Mg3Au2Al5 in C2/m, No. 12 was studied in DFT (r2SCAN), where its volume equals 18.1 Å³ per atom. Within r2SCAN+rVV10, LaBiZnO4 in P21, No. 4 (no spin) is found to have a volume of 15.9 Å³ per atom. AgMo2AsS3 in Pm, No. 6 was studied in r2SCAN+rVV10, where its calculated band gap equals 1.06 eV. Pd2SnS12 in P-1 was studied in r2SCAN+rVV10, where its bulk modulus equals 23 GPa. Ag2NbO3 in P-1, No. 2 was studied in DFT (r2SCAN), where its net moment equals 0.00 μB per atom. Al2MoO6 in C2, No. 5 was studied in DFT (r2SCAN), where its density equals 2.92 g/cm³, its energy above competing phases equals 145 meV/atom and its cohesive energy equals 5.95 eV/atom. SrAg2F4 in P4/nmm, No. 129 was studied in hybrid DFT (HSE06), where its calculated band gap equals 2.57 eV. Within DFT (r2SCAN), ordered Sc0.8In0.2N in C2/m, No. 12 is found to have an energy of formation of -1.71 eV per atom. In the lab, V6O11 (P-1) shows a volume of 10.00 Å³/atom (diffraction). V6O11 in P-1, No. 2 was studied in r2SCAN+U, where its volume equals 10.1 Å³ per atom. Within DFT (r2SCAN), WRuIr2 in P4/mmm, No. 123 is found to have a density of 19.40 g/cm³, a cohesive energy of 7.41 eV/atom and a states at Fermi level of 0.396 per eV per atom. Within DFT (r2SCAN), Y7B3 in Pmma (remark: the magnetic order is undecided) is found to have a net moment of 0.37 μB per atom. Within r2SCAN+rVV10, AlMoO3(PO4) in P213, No. 198 is found to have a volume of 13.5 Å³ per atom. VAsO3 in Pnma, No. 62 was studied in r2SCAN+U, where its volume equals 10.9 Å³ per atom. Within r2SCAN+U, CoPd2ZrO6 in P63/mcm, No. 193 is found to have an energy of formation of -1.40 eV per atom. Within DFT-PBEsol, Ti7Co3Zn2C7 in P4/mmm, No. 123 is found to have a density of 6.12 g/cm³, an energy above competing phases of 45 meV/atom and a states at Fermi level of 0.46 per eV per atom. SrCdAlF7 in P21/c, No. 14 was studied in DFT (r2SCAN), where its volume equals 12.5 Å³ per atom. Within hybrid DFT (HSE06), Rb8Sr6Lu6SnTe7O42 in R-3, No. 148 is found to have a calculated band gap of 3.25 eV. Within r2SCAN+U, MnCrRuO6 in P42nm, No. 102 is found to have a shear modulus of 77 GPa and a Young's modulus of 209 GPa. TiGeRuO6 in Cmm2 was studied in DFT (r2SCAN), where its volume equals 10.1 Å³ per atom. The (110) surface of B2 FeCo in Pm-3m was studied in DFT (r2SCAN), where its work function equals 4.92 eV. ordered Hf0.125Ti0.875 in P63/mmc, No. 194 was studied in DFT (r2SCAN) (remark: the magnetic order is undecided), where its net moment equals 0.02 μB per atom. HfTi2N4 in C2/c, No. 15 was studied in DFT (r2SCAN), where its net moment equals 0.00 μB per atom. K2NiC25N(PF6)F4 in P1, No. 1 was studied in hybrid DFT (HSE06), where its calculated band gap equals 0.33 eV. Within r2SCAN+rVV10, Sn3Se5 in Pnma, No. 62 is found to have a volume of 29.0 Å³ per atom. Within DFT (r2SCAN), FePdPt in P4mm is found to have a self-consistent anisotropy field in r2SCAN of 7.7 T, a self-consistent magnetic hardness κ in r2SCAN of 1.92, a self-consistent bound on the energy product in r2SCAN of 217 kJ/m³ and a magnetisation μ0M in r2SCAN of 1.04 T. In the lab, SnO (P4/nmm) shows a cohesive energy of 837.1 kJ/mol (enthalpy of atomisation at 298.15 K). In the lab, SnO (tetragonal, PbO (red) type, P4/nmm) shows a density of 6.25 g/cm³. Within r2SCAN+rVV10, SnO in Pmn21 is found to have a density of 5.88 g/cm³, an energy above competing phases of 130 meV/atom and a cohesive energy of 4.49 eV/atom. Co4Ge in R-3m was studied in DFT (r2SCAN), where its net moment equals 1.37 μB per atom. Within DFT (r2SCAN), a (11-20) slab of CuZr2N3 in R3m, No. 160 is found to have a surface energy of 1.92 J/m². TiV2O6 in P41212, No. 92 was studied in r2SCAN+U, where its volume equals 11.2 Å³ per atom. A (103) slab of CdGa6GeAs8 in P-42m, No. 111 was studied in DFT (r2SCAN), where its surface energy equals 0.82 J/m². KSr3RuO6 in R-3c, No. 167 (double counting: following, bands: pbesol, kelvin: 600) was studied in PBEsol+DMFT at 600 K, where its magnetic ions' share of the states at the poorer edge of the gap by DMFT, taken as 0 if there is no gap or a wide band sets it equals 49 %. Within r2SCAN+rVV10, TiNb3Te6 in P6322, No. 182 is found to have a volume of 25.2 Å³ per atom.